Q: What does DFT-LDA give for tetragonal PtRhCu<sub>2</sub> (#119) (on the lattice of PtAgCu2)?
A: The calculated energy band gap is 0.00 eV.

Q: What does DFT (PBE) give for rhombohedral Al<sub>2</sub>NP (#160)?
A: The calculated energy band gap is 0.00 eV.

Q: What does PBE0@PBE give for rhombohedral KYTe<sub>2</sub> (#166)?
A: The calculated energy band gap is 2.64 eV.

Q: What does PBE0@PBE give for rock salt BaTe (+0.75% uniaxial strain along [001])?
A: The calculated energy band gap is 2.86 eV.

Task: estimate the PBE+D3(BJ) result for rutile SnO<sub>2</sub> (+1.5% biaxial strain in the (001) plane).
Answer: calculated energy band gap 0.66 eV
When SnO2 (P42/mnm) is measured, the band gap is 3.5 eV (n-type electrode).

Q: What does DFT (PBEsol) give for defect chalcopyrite CdAl<sub>2</sub>S<sub>4</sub> (#82)?
A: The calculated energy band gap is 2.84 eV.
When CdAl2S4 (I-4) is measured, the band gap is 3.82 eV (single crystal, 295 K, transmittance and reflectance).

Q: What does DFT (PBEsol) give for trigonal Cs<sub>2</sub>Sb<sub>2</sub>Al<sub>2</sub>O<sub>7</sub> (#164)?
A: The calculated energy band gap is 3.55 eV.

Task: estimate the PBE+D3 result for Ca3NSb (Pm-3m) (+3.6% uniaxial strain along [001]).
Answer: calculated energy band gap 0.26 eV